DFT results

| crystal | space group | system | method | remark | result | measured |
|---|---|---|---|---|---|---|
| Mo3W2Nb3 | Immm, No. 71 | - | r2SCAN meta-GGA | - | distance from niobium to the furthest atom in its first coordination sphere 3.205 angstrom | - |
| AlCoCu | P-62m, No. 189 | - | GGA-PBEsol | - | V/N 11.8 Å3/atom | - |
| Cd3S2Te | Cm, No. 8 | P1 ordered phase | r2SCAN meta-GGA | - | energy relative to the Imm2 ordering 11.93 meV/atom | - |
| ordered MoSn0.5Ge0.5 | R3m, No. 160 | - | r2SCAN+rVV10 | - | calculated E_gap 0.00 eV | - |
| Bi2Sc2Sb2Te9 | Cm, No. 8 | - | rev-vdW-DF2 | - | calculated E_gap 0.52 eV | - |
| C6HBr2N3O6 | C2, No. 5 | under an applied pressure of 3 GPa | DD-RSH-CAM | - | calculated E_gap 4.37 eV | - |
| MoSTe | P63mc | - | optB88-vdW | - | V/N 22.1 Å3/atom | - |
| Cu2IrTe6 | P-31m, No. 162 | - | r2SCAN-L | - | near-Fermi-level density of states (DOS, window half-width ≈ 0.2 eV) 0.607 states/eV per atom | - |
| Rb3Cl2Br | P-3m1, No. 164 | - | PBEsol+D3 | doubtful | m_h* (harmonic average over directions) 2.352 m_0 | - |
| W7Ta | Immm, No. 71 | - | r2SCAN meta-GGA | - | bulk modulus B_0 305 GPa | - |
| Sc2Ca2O5 | P4/mmm, No. 123 | - | r2SCAN+rVV10 | doubtful | m_h* (harmonic average over directions) 1.156 m_0 | - |
| Al5Ni3IrRu | P4mm, No. 99 | biaxial ε_∥ = +2%, (001) plane | r2SCAN meta-GGA | - | calculated E_gap 0.00 eV | - |
| V3WS4Te4 | P-6m2, No. 187 | - | rev-vdW-DF2 | - | formation enthalpy -0.58 eV atom⁻¹ | - |
| ordered Rb2Zr0.5Ti0.5Bi2 | I222, No. 23 | - | r2SCAN meta-GGA | - | bulk modulus B_0 16 GPa | - |
| RhNiV2 | Cmcm, No. 63 | - | vdW-DF-cx | - | calculated E_gap 0.00 eV | - |
| Cu3AsS4 | I-42m | at 1.5 GPa | PET-MAD-S 1.6 (machine-learned potential) | - | V/N 17.8 Å3/atom | Cu3AsS4 (Pmn21) at ambient pressure: volume 18.37 Å³/atom (diffraction) |
| TiSe5 | Cmcm | +2.4% biaxial strain in the (010) plane, other dimensions held | PET-MAD-S 1.6+D3(BJ) (machine-learned potential) | - | strain energy 9.544 meV/atom; average in-plane stress (tensile positive) 2.540 GPa | - |
| BiLaKCsSe4 | P2/m, No. 10 | - | HSE06 hybrid DFT | doubtful | m_e* 0.31 m_0 | - |
| In3Ga4AlP8 | Pm | - | r2SCAN meta-GGA | - | energy at which optical absorption first reaches 10 per micrometre 2.808 eV; spectral reflectance at 589 nm 30.32 %; optical constant n at 589 nm 3.450; absorption index k at 589 nm 0.058; optical constant n at 193 nm 1.423; absorption index k at 193 nm 2.808 | - |
| MoIrAu | P21/m | on the lattice of MoIrNi | DFT-LDA | - | near-Fermi-level density of states (DOS, window half-width ≈ 0.2 eV) 0.565 states/eV per atom | - |
| AuAsF4 | Pmn21 | on the lattice of AgAsF4 | GGA-PBEsol | doubtful | m_h* (harmonic average over directions) 2.204 m_0 | - |
| Al2P4N3As3 | Amm2 | - | DFT-LDA | doubtful: it includes the strain energy of another functional's geometry | formation enthalpy -0.02 eV atom⁻¹ | - |
| NbLi3S2Se2 | Cmm2, No. 35 | biaxial ε_∥ = +0.8%, (100) plane | PBEsol+DMFT | - | long-time d-shell moment in the paramagnet (maximum over sites) 0.083 Bohr magnetons; maximum instantaneous local moment of a d shell 1.662 Bohr magnetons | - |
| TaCu5Au4 | C2/m | - | r2SCAN meta-GGA | - | formation enthalpy -0.01 eV atom⁻¹ | - |